First-principles data

## Al3 As1 Ga2 In1 P5 (Cm, monoclinic)
r2SCAN meta-GGA results
volume: 22 Å³ per atom

## alumotantite (aluminum orthotantalate)
DFT (PBEsol) results
volume: 10 Å³ per atom
observed: volume = 10.06 Å³/atom (diffraction)

## Cd1 Mg3 Se8 Zn4 (P3m1, trigonal)
PET-MAD-S 1.6 (machine-learned potential) results
volume: 25 Å³ per atom

## Ge5 Sn3 (R3, rhombohedral)
r2SCAN meta-GGA results
volume: 25 Å³ per atom

## metallic silver
DFT (PBE) results
volume: 18 Å³ per atom
observed: volume = 17.05 Å³/atom (293 K, diffraction)

## Ca2WMoO8 (I-4)
DFT (PBE) results
volume: 13 Å³ per atom

## thenardite (disodium sulfate)
PET-OMat-S (machine-learned potential) results
volume: 13 Å³ per atom
observed: volume = 12.67 Å³/atom (diffraction)

## Sn2SeTe (C2/m)
rev-vdW-DF2 results
volume: 29 Å³ per atom

## Sn4S5Se3 (R3m)
DFT (PBE) results
volume: 26 Å³ per atom

## Na3AlGeSe (Ima2)
PET-OMat-S (machine-learned potential) results
volume: 26 Å³ per atom

## C1 Hf1 N2 Ti2 (Immm, orthorhombic)
DFT (PBEsol) results
volume: 10 Å³ per atom

## Ge3 Si8 Sn1 (C2, monoclinic)
GFN1-xTB (tight binding) results
volume: 23 Å³ per atom